When WMo$_2$S$_3$Se$_3$ (Cm) is calculated with rVV10, the atomic volume is 20.0 A^3/atom.

We ran PBEsol on Pd6SbTe2 (I4mm) (at 2.5 GPa) and found that its calculated VBM–CBM gap is 0.00 eV.

We ran r2SCAN+SOC on Hf$_5$Mo$_4$ (P$\bar{3}$m1) and found that its density of states within about 0.2 eV of the Fermi energy is 1.026 states/eV per atom.

When NaYCo$_4$O$_8$ (F$\bar{4}$3m) (-3% (001) biaxial strain) is calculated with PET-OMat-S (machine-learned potential), the atomic volume is 10.5 A^3/atom.

We ran r2SCAN on platinum dioxide (Pa$\bar{3}$) (+1.2% (111) biaxial strain) and found that its cell parameter a is 4.960 angstrom, its ρ is 12.37 g/cc, its average nearest-neighbor distance is 2.021 angstrom, its minimum distance from O to its nearest neighbors is 2.016 angstrom, its first-shell O bond distance (max.) is 2.039 angstrom and its strain perpendicular to the (111) plane is -0.760 %. Measurements on unstrained PtO2 (P-3m1) find a density of 10.2 g/cm³.

When Sc$_3$Co$_2$Ga (P4/mmm) (non-spin-polarized) is calculated with PBEsol, the cell parameter a is 3.120 angstrom, the cell length c is 9.717 angstrom, the ρ is 5.661 g/cc and the average nearest-neighbor distance is 2.695 angstrom.

We ran PET-MAD-S 1.6 (machine-learned potential) on Zr$_2$Ti$_3$Ge$_4$ (P2$_1$/c) (at 8 GPa) and found that its atomic volume is 16.1 A^3/atom.

When chalcopyrite CuBSe$_2$ (I$\bar{4}$2d) (at 3 GPa) is calculated with PBEsol, the hole eff. mass (directional harmonic avg.) is 0.336 m_e.

When ZrCrAs (Pnma) is calculated with PBEsol, the ΔH$_f$ is -0.72 eV/atom.

When Mg$_2$Pb$_2$Zn$_3$S$_7$ (Cm) (fixed Mg$_2$Cd$_2$Zn$_3$S$_7$ cell) is calculated with r2SCAN, the hole eff. mass (directional harmonic avg.) is 1.040 m_e.

We ran PBEsol on Ag$_5$Si (Amm2) (+1% [100] uniaxial strain) and found that its atomic volume is 16.3 A^3/atom.

When UIr$_2$Si$_2$ (P4/nmm) is calculated with HSE06 (remark: not the ground state), the density of states within about 0.2 eV of the Fermi energy is 0.297 states/eV per atom, the DOS spin polarization near E$_F$ is -14.71 % and the largest atomic spin magnetic moment is 2.050 Bohr magnetons. Experimentally, it has an ordered moment of 0.1 μB (for U, neutron diffraction).

We ran SCAN on ZrLiGe (I4/mmm) and found that its density of states within about 0.2 eV of the Fermi energy is 0.367 states/eV per atom.

We ran PBEsol on B2 NiHf (Pm-3m) and found that its density of states within about 0.2 eV of the Fermi energy is 0.888 states/eV per atom, its average v$_F$ is 4.884 10⁵ m/s, its polycrystalline shear modulus in the Voigt-Reuss-Hill approximation is 42.20 GPa, its E$_{Hill}$ is 116.7 GPa, its stiffness matrix element C11 is 213.0 GPa and its stiffness matrix element C12 is 142.8 GPa.

When PuRh3 (Pm-3m) (+3.6% biaxial strain in the (111) plane) is calculated with PBEsol (remark: without LO-TO splitting), the highest phonon wavenumber at q = 0 (without LO–TO splitting) is 187 cm^-1.

We ran r2SCAN on Sc$_2$Pd$_2$Ge$_3$ (Cmcm) and found that its atomic volume is 17.6 A^3/atom.

When PdAu (Fd$\bar{3}$m) is calculated with r2SCAN, the total-energy difference E − E(ordered R$\bar{3}$m) is -0.687 meV per atom.

We ran rev-vdW-DF2 on ScBi$_3$Se$_4$Te$_2$ (Cm) and found that its hole eff. mass (directional harmonic avg.) is 0.481 m_e.

When RhGa2 (Fm-3m) is calculated with r2SCAN, the bulk modulus B$_0$ is 135 GPa.

When beryllium oxide (P4$_2$/mnm) (-1% [100] uniaxial strain) is calculated with r2SCAN, the hole eff. mass (directional harmonic avg.) is 1.224 m_e, the total energy per atom referenced to zero strain is 0.700 meV per atom and the uniaxial normal stress (compression negative) is -2.803 GPa.

When Cu$_2$In$_5$ (C2/m) is calculated with HSE06, the ΔH$_f$ is 0.07 eV/atom.

We ran LMBJ on CuAs$_2$O$_6$ (P$\bar{1}$) and found that its magnetization M is 0.11 μB/atom.

We ran PBEsol on monoclinic bismuth oxide and found that its hole eff. mass (directional harmonic avg.) is 1.247 m_e.

We ran r2SCAN on Hg$_3$Cu$_7$ (C2/m) and found that its ρ is 12.06 g/cc, its average nearest-neighbor distance is 2.613 angstrom, its cell parameter a is 13.99 angstrom, its unit-cell parameter b is 3.947 angstrom, its cell length c is 5.406 angstrom and its β (conventional cell) is 105.1 deg.

We ran HSE06 on HgAt$_2$ (I$\bar{4}$2d) and found that its CBM effective mass is 0.23 m_e.

We ran r2SCAN on TiMo$_4$Al (C2/m) (-1.5% [001] uniaxial strain) and found that its cell parameter a is 9.862 angstrom, its unit-cell parameter b is 3.183 angstrom, its cell length c is 6.223 angstrom, its ρ is 8.177 g/cc, its average nearest-neighbor distance is 2.651 angstrom and its minimum distance from Mo to its nearest neighbors is 2.610 angstrom.

We ran PBEsol on La$_4$TiAsTe$_2$ (P2/m) and found that its magnetization M is 0.38 μB/atom.

We ran PBEsol on NiRhPdGa (F$\bar{4}$3m) (+1% (001) biaxial strain) and found that its ρ is 10.74 g/cc, its average nearest-neighbor distance is 2.570 angstrom, its minimum distance from Pd to its nearest neighbors is 2.570 angstrom, its first-shell Pd bond distance (max.) is 2.570 angstrom and its strain perpendicular to the (001) plane is -1.643 %.

When SrTa$_2$Sb$_2$O$_{11}$ (Cm) is calculated with PBEsol, the CBM effective mass is 0.49 m_e.

We ran r2SCAN on Fe$_2$Pt$_3$Co$_7$ (C2/m) and found that its bulk modulus B$_0$ is 208 GPa.

We ran r2SCAN on Au$_4$ZnCdO$_8$ (F$\bar{4}$3m) (remark: doubtful: the cells may be in different spin or electronic states, so their differences needn't come from the stated change) and found that its density of states within about 0.4 eV of the Fermi energy is 0.856 states/eV per atom.

When Al$_2$Si$_2$O$_7$ (Fd$\bar{3}$m) is calculated with PBEsol (remark: without LO-TO splitting), the highest phonon wavenumber at q = 0 (without LO–TO splitting) is 967 cm^-1.